DFT results

DFT (r2SCAN) gives ScTi3AsP in Amm2 a calculated band gap Eg of 0.0 eV. HISS predicts that a (100)-oriented KAg2VO4 surface in I-42m (film thickness 5.8 Å) has a calculated band gap Eg of 3.2 eV. rVV10 predicts that HgPtCl6 in C2/m has a calculated band gap Eg of 1.1 eV. PBEsol+D3(BJ) predicts that MgCu2Zn4 in I4/mmm has a calculated band gap Eg of 0.0 eV. WC gives Ta2MoN3 in Pmc2_1 a calculated band gap Eg of 0.0 eV. DFT (PBEsol) predicts that a (10-10)-oriented Al5Si surface in P-62m (film thickness 4.2 Å) has a calculated band gap Eg of 0.0 eV. HSEsol gives a film, in (110) orientation, of MoPtPd (roughly 11 angstroms thick, using the ordered phase's crystallographic axes, outermost palladium atoms replaced by gold) a calculated band gap Eg of 0.0 eV. HSEsol predicts that SnGeTeS3 in P1 has a calculated band gap Eg of 2.1 eV. rMS-RPBEl predicts that a (11-20)-oriented Pt2NiSi4 surface in R-3m (film thickness 9.4 Å) has a calculated band gap Eg of 0.0 eV. r2SCAN+SOC gives HfPd4Zn5 in P4/mmm a calculated band gap Eg of 0.0 eV. WC gives CaFeNiSi2 in I-4m2 a calculated band gap Eg of 0.0 eV. PBE0 gives Ca2SnTe3 in Immm a calculated band gap Eg of 2.2 eV. BEEF-vdW predicts that the (100) surface of ZrWCoSi2 in I-4m2 (3.7 Å film) has a calculated band gap Eg of 0.0 eV. DFT (r2SCAN) predicts that a (100)-oriented Cd5S2Se3 surface in C2 (film thickness 18.9 Å) has a calculated band gap Eg of 1.0 eV. HISS gives a (110)-oriented Ta3Ag2 surface in I4/mmm (film thickness 9.5 Å) a calculated band gap Eg of 0.0 eV. r2SCAN-L gives CaBSi in P-6m2 a calculated band gap Eg of 0.0 eV. DFT (r2SCAN) predicts that a film, in (010) orientation, of Ru2Si (roughly 8 Å in thickness, outermost Ru sites occupied by W) has a calculated band gap Eg of 0.0 eV. hybrid DFT (HSE06) predicts that a (11-20)-oriented SrCaCu2P2 surface in P-3m1 (film thickness 6.0 Å) has a calculated band gap Eg of 1.1 eV. hybrid DFT (HSE06) predicts that a (110)-oriented TaWMoSi6 surface in I4mm (film thickness 9.1 Å) has a calculated band gap Eg of 0.0 eV. HISS gives a two-dimensional (2D) nanosheet of ThOPo in P4/nmm (1 ML) a calculated band gap Eg of 1.7 eV. hybrid DFT (HSE06) gives a film, in (110) orientation, of Ir4Rh4Ni (roughly 11 angstroms thick, using the ordered phase's crystallographic axes, outermost iridium atoms replaced by platinum) a calculated band gap Eg of 0.0 eV. HSE12 gives a (001)-oriented NiCu2Sn4 surface in C2/m (film thickness 10.3 Å) a calculated band gap Eg of 0.0 eV. DFT (r2SCAN) gives a (100)-oriented MgPdAu6 surface in I4/mmm (film thickness 8.0 Å) a calculated band gap Eg of 0.0 eV. hybrid DFT (HSE06) predicts that the (110) surface of K3Sb2 in C2/c (12.9 Å film) has a calculated band gap Eg of 0.0 eV. DFT (PBEsol) predicts that the (11-20) surface of IrCo7 in R-3m (6.3 Å film) has a calculated band gap Eg of 0.0 eV. sX-LDA gives the (001) surface of KICl2 in C2/c (13.0 Å film) a calculated band gap Eg of 3.1 eV. hybrid DFT (HSE06) gives a (100)-oriented ZrAu surface in P4/nmm (film thickness 12.3 Å) a calculated band gap Eg of 0.0 eV. hybrid DFT (HSE06) gives Ag4Ga3 in Cm a calculated band gap Eg of 0.0 eV. HISS predicts that a (100)-oriented Nb2TiMoC4 surface in I-4m2 (film thickness 6.6 Å) has a calculated band gap Eg of 0.0 eV. hybrid DFT (HSE06) gives a (010)-oriented Sr2Ga2Ge surface in C2/m (film thickness 8.4 Å) a calculated band gap Eg of 0.0 eV. DFT (r2SCAN) predicts that Ba4MgAgSn4 in Cm has a calculated band gap Eg of 0.0 eV. DFT (r2SCAN) gives wurtzite InP a calculated band gap Eg of 1.1 eV. In experiments on InP (P63mc), the band gap is 1.42 eV (nanostructure, 300 K, photoluminescence).